DFT results

InSb [P4/mmm]
functional: SCAN
remark: doubtful
mean carrier speed at the Fermi energy: 9.233 10⁵ m/s

L11 PtCu, +0.5% biaxial strain in the (0001) plane
functional: LDA
mean carrier speed at the Fermi energy: 7.507 10⁵ m/s
E(ε) − E(0): 0.694 meV atom⁻¹
mean in-plane normal stress in the tension-positive convention: 2.176 GPa

AgGa [Pm$\bar{3}$m]
functional: PBEsol
remark: doubtful
mean carrier speed at the Fermi energy: 11.35 10⁵ m/s

AuInSe$_2$ [P3m1]
functional: revPBE
remark: doubtful
mean carrier speed at the Fermi energy: 3.299 10⁵ m/s

CoNiSnSi [P4mm], -1.5% biaxial strain in the (001) plane
functional: PBEsol+SOC
mean carrier speed at the Fermi energy: 3.559 10⁵ m/s

ordered Hf$_{0.5}$Ti$_{0.5}$Si [Cmmm]
functional: vdW-DF-cx
remark: doubtful
mean carrier speed at the Fermi energy: 3.884 10⁵ m/s

SnPb$_3$ [P3m1]
functional: PBE
mean carrier speed at the Fermi energy: 4.335 10⁵ m/s

rock-salt niobium nitride
functional: PBE
remark: doubtful
mean carrier speed at the Fermi energy: 8.397 10⁵ m/s

TaTiSi$_2$ [Cmmm]
functional: PBEsol
remark: doubtful
mean carrier speed at the Fermi energy: 4.618 10⁵ m/s

Ba2SbI [P4/mmm], +2.4% biaxial strain in the (001) plane, other dimensions held
functional: LDA+SOC
mean carrier speed at the Fermi energy: 2.396 10⁵ m/s

CoFe [R$\bar{3}$m], +1.5% uniaxial strain along [0001], other dimensions held
functional: PBEsol
mean carrier speed at the Fermi energy: 2.763 10⁵ m/s
largest on-site spin moment: 2.388 μB
E(ε) − E(0): 2.262 meV atom⁻¹
uniaxial tensile stress (negative in compression): 5.261 GPa
lab value: unstrained CoFe (Pm-3m): ordered moment 2.9 μB (for Fe)

L12 PdCu3 [Pm-3m]
functional: LDA
remark: doubtful
mean carrier speed at the Fermi energy: 6.658 10⁵ m/s

YPb$_3$ [Pm$\bar{3}$m]
functional: WC
remark: doubtful
mean carrier speed at the Fermi energy: 6.496 10⁵ m/s

Cu3Sn [P-6m2], on the lattice of Au3Sn
functional: PBE
remark: doubtful
mean carrier speed at the Fermi energy: 9.610 10⁵ m/s

AlZr [P$\bar{6}$m2]
functional: PBEsol
remark: doubtful
mean carrier speed at the Fermi energy: 3.614 10⁵ m/s

CuMo$_3$ [R$\bar{3}$m]
functional: PBE
remark: doubtful
mean carrier speed at the Fermi energy: 4.185 10⁵ m/s

hcp zinc [P6$_3$/mmc], +2% uniaxial strain along [0001]
functional: LDA
remark: doubtful
mean carrier speed at the Fermi energy: 14.57 10⁵ m/s

cubic titanium hydride
functional: r2SCAN
mean carrier speed at the Fermi energy: 1.989 10⁵ m/s

tungsten diarsenide [I4/mmm]
functional: vdW-DF-C09
remark: doubtful
mean carrier speed at the Fermi energy: 5.136 10⁵ m/s

manganese telluride [P6$_3$/mmc], at 1 GPa
functional: PBE
mean carrier speed at the Fermi energy: 3.233 10⁵ m/s
largest on-site spin moment: 3.563 μB
lab value: MnTe (P63/mmc): ordered moment 4.62 μB (for Mn, at 2 K, by neutron diffraction, on a single crystal)

NiAl$_2$ [P$\bar{3}$m1]
functional: r2SCAN
remark: doubtful
mean carrier speed at the Fermi energy: 6.096 10⁵ m/s

ordered MnS$_{0.5}$Te$_{0.5}$ [R$\bar{3}$m]
functional: PBEsol
mean carrier speed at the Fermi energy: 2.237 10⁵ m/s
largest on-site spin moment: 3.687 μB

Heusler FeCo$_2$Ge
functional: LDA
mean carrier speed at the Fermi energy: 2.496 10⁵ m/s
largest on-site spin moment: 2.756 μB

AuIn [Fm$\bar{3}$m]
functional: r²SCAN+rVV10
remark: doubtful
mean carrier speed at the Fermi energy: 14.14 10⁵ m/s

Mo$_3$Te [Fm$\bar{3}$m]
functional: r2SCAN
remark: doubtful
mean carrier speed at the Fermi energy: 2.753 10⁵ m/s

Au3Cu [Pm-3m]
functional: LDA
mean carrier speed at the Fermi energy: 8.191 10⁵ m/s

NiIn$_2$ [I4/mmm]
functional: RPBE
remark: doubtful
mean carrier speed at the Fermi energy: 6.903 10⁵ m/s

terbium nitride [Fm$\bar{3}$m]
functional: r2SCAN
mean carrier speed at the Fermi energy: 1.480 10⁵ m/s
largest on-site spin moment: 5.897 μB
lab value: ordered moment 7 μB (rock salt, for Tb)

PdCo3 [Cmmm]
functional: TPSS
mean carrier speed at the Fermi energy: 2.792 10⁵ m/s
spin polarization P close to the Fermi level: -76.10 %
largest on-site spin moment: 1.822 μB

rock-salt europium monoxide, +1% uniaxial strain along [111]
functional: LAK
mean carrier speed at the Fermi energy: 1.361 10⁵ m/s
largest on-site spin moment: 6.475 μB
E(ε) − E(0): 0.579 meV atom⁻¹
uniaxial tensile stress (negative in compression): 1.361 GPa
lab value: unstrained EuO (rock salt, Fm-3m): ordered moment 6.9 μB (for Eu)

CuSnO$_2$ [P4mm], -3.6% biaxial strain in the (001) plane, other dimensions held
functional: PBE+D3(BJ)
remark: doubtful
mean carrier speed at the Fermi energy: 4.597 10⁵ m/s

AuCuCl2 [P4/mmm], on the lattice of AgCuCl2
functional: PBE
mean carrier speed at the Fermi energy: 3.004 10⁵ m/s